Calculated properties

rock salt lead selenide [Fm-3m, no. 225] / PBE / calculated band gap 0.2 eV; vs experiment: band gap 0.26 eV (rocksalt, direct)
zinc blende germanium carbide [F-43m, no. 216] / PBE / calculated band gap 1.6 eV
InAu₂Zr [Fm-3m, no. 225], on the lattice of ZrCu2In / PBEsol / calculated band gap 0.0 eV
HgZnSe2 [P3m1], on the lattice of HgZnS2 / HSE06 / calculated band gap 1.2 eV
B2 MgAg [Pm-3m], +1.5% biaxial strain in the (001) plane / PBE+D3(BJ) / calculated band gap 0.0 eV; vs experiment: unstrained MgAg (Pm-3m): band gap 0 eV (metallic, no gap)
ordered In₀.₅Ga₀.₅N [P-4m2, no. 115] / GW (G₀W₀@PBE) / calculated band gap 0.9 eV; vs experiment: In0.5Ga0.5N (alloy, wurtzite, P63mc): band gap 1.75 eV (film, 295 K, optical absorption)
A15 CoV₃ / vdW-DF-C09 / calculated band gap 0.0 eV
KYS2 [R-3m], on the lattice of KBiS2 / PBEsol / calculated band gap 2.3 eV; vs experiment: KYS2 (R-3m): band gap 4.01 eV (doped, band edge in photoluminescence excitation)
MoTiN [R3m, no. 160], on the lattice of TiMoC / PBEsol / calculated band gap 0.0 eV
potassium lanthanum sulfide (KLaS₂) [R-3m, no. 166], +4.5% biaxial strain in the (0001) plane / GW (G₀W₀@PBE) / calculated band gap 4.4 eV; vs experiment: KLaS2 (R-3m): band gap 3.82 eV (doped, band edge in photoluminescence excitation)
beta-silicon carbide, -1% uniaxial strain along [001] / HSE06 / calculated band gap 2.2 eV; vs experiment: unstrained SiC (3C, F-43m): band gap 2.2 eV (298 K)
hexagonal cadmium telluride / WC / calculated band gap 0.7 eV; vs experiment: CdTe (P63mc): band gap 1.47 eV (film, UV-Vis absorption)
AlBNAs [R3m, no. 160], -3% biaxial strain in the (0001) plane, other dimensions held / PBEsol / calculated band gap 0.0 eV
rock salt calcium oxide [Fm-3m, no. 225] / PBE0@PBE / calculated band gap 6.4 eV; vs experiment: band gap 7.0 eV (NaCl type, approximate value)
B₂NP [P-4m2, no. 115] / GW (G₀W₀@PBE) / calculated band gap 2.1 eV
LiC [Immm, no. 71], at 8 GPa / HSE06@PBE / calculated band gap 4.2 eV